Computed values

Calculations on Ag1 Ga1 Zr4 (space group #97) (under uniaxial strain of -0.8% in the [100] direction) with HSE06 yield a mean atomic volume of 20.8 A^3/atom.

Calculations on As1 Br4 La4 P1 (space group #12) with HSE06+D3(BJ) yield a mean atomic volume of 30.3 A^3/atom.

In experiments on Al1 I4 Na1 (Pnma), the volume is 41.29 Å³/atom (diffraction). With PET-OMat-S (machine-learned potential), we obtain for Al1 I4 Na1 (space group #82) a mean atomic volume of 51.1 A^3/atom.

With revTPSS, we obtain for Al1 Fe1 Ni1 Ta1 (space group #216) a mean atomic volume of 13.0 A^3/atom.

Calculations on Cl2 Cs2 F4 Pt1 (space group #139) with PBEsol yield a mean atomic volume of 22.8 A^3/atom.

With r2SCAN, we obtain for ordered Hf0.5Zr0.5Au (space group #99) a mean atomic volume of 19.6 A^3/atom.

Calculations on Al1 Ga1 In2 S4 (space group #121) with HSE06 yield a mean atomic volume of 23.6 A^3/atom.

In the lab, unstrained NbRh3 (Pm-3m) shows a volume of 14.43 Å³/atom (diffraction). Calculations on L12 NbRh3 (biaxially strained by -1.5% in the (110) plane) with PET-OMat-S (machine-learned potential) yield a mean atomic volume of 14.5 A^3/atom.

Calculations on Be2 Mg1 S2 Se1 (space group #9) (under uniaxial strain of +2.4% in the [001] direction) with SG4 yield a mean atomic volume of 17.7 A^3/atom.

With r2SCAN+SOC, we obtain for VIr2Rh (space group P4/mmm) (-1% biaxial strain in the (110) plane) a mean atomic volume of 13.5 A^3/atom.

Calculations on C1 N1 Nb2 Zr2 (space group #156) with optB86b-vdW yield a mean atomic volume of 15.1 A^3/atom.

With HSE06, we obtain for CaMg2WO6 (space group R3) a mean atomic volume of 11.5 A^3/atom.

Calculations on As2 Cs2 Hg1 Na2 (space group #166) with HSE06 yield a mean atomic volume of 39.0 A^3/atom.

Experimentally, ZnO (P63mc) has a volume of 11.90 Å³/atom (298 K, diffraction). With BLYP, we obtain for wurtzite ZnO a mean atomic volume of 12.7 A^3/atom.

With rSCAN, we obtain for Mg2CdZnTe4 (space group P-4m2) (at 3 GPa) a mean atomic volume of 30.8 A^3/atom.

Calculations on Mg1 O3 Sn1 (space group #11) with optB88-vdW yield a mean atomic volume of 13.9 A^3/atom.

Calculations on As1 F1 O1 (space group #2) (at 4 GPa) with r2SCAN+D3(BJ) yield a mean atomic volume of 13.0 A^3/atom.

Calculations on Mn9Co2Pt (space group P-3m1) with PET-OMat-S (machine-learned potential) yield a mean atomic volume of 11.9 A^3/atom.

With r2SCAN, we obtain for Y6Al5InO18 (space group Cm) a mean atomic volume of 12.0 A^3/atom.

With r2SCAN+SOC, we obtain for Br1 Hf1 I5 Rb2 (space group #107) a mean atomic volume of 42.7 A^3/atom.

Calculations on MgRh2B2 (space group I4/mmm) with LDA yield a mean atomic volume of 11.3 A^3/atom.

As measured, ZrAu2In (Fm-3m) has a volume of 19.05 Å³/atom (diffraction). With PBEsol, we obtain for Heusler ZrAu2In (space group #225) a mean atomic volume of 19.0 A^3/atom.

Calculations on As1 Ga3 In1 Sb3 (space group #160) (biaxially strained by -1.5% in the (0001) plane) with PET-OMat-S (machine-learned potential) yield a mean atomic volume of 29.4 A^3/atom.

With r2SCAN, we obtain for Au2 Cd1 La1 Zn1 (space group #22) a mean atomic volume of 22.2 A^3/atom.

With PBEsol, we obtain for Pd1 Rh2 Zn3 (space group #123) a mean atomic volume of 13.3 A^3/atom.

With r2SCAN, we obtain for InScZnO4 (space group R3m) a mean atomic volume of 12.7 A^3/atom.

With r2SCAN, we obtain for GeSi3 (space group P3m1) (+1.2% biaxial strain in the (0001) plane) a mean atomic volume of 21.1 A^3/atom.

With HSE06, we obtain for K2Ag2ThS4 (space group C2/m) (+0.8% uniaxial strain along [100]) a mean atomic volume of 25.6 A^3/atom.

With CHGNet 0.3.0 (machine-learned potential), we obtain for ordered GaSb0.75P0.25 (space group #215) (under uniaxial strain of -1.5% in the [111] direction) a mean atomic volume of 26.9 A^3/atom.

With r2SCAN, we obtain for Pb2WO5 (space group C2/c) a mean atomic volume of 15.0 A^3/atom.

With MACE-MPA-0 (machine-learned potential), we obtain for Ir1 Pt1 (space group #166) a mean atomic volume of 14.9 A^3/atom.

With PBEsol, we obtain for Se4 Si3 (space group #55) a mean atomic volume of 20.2 A^3/atom.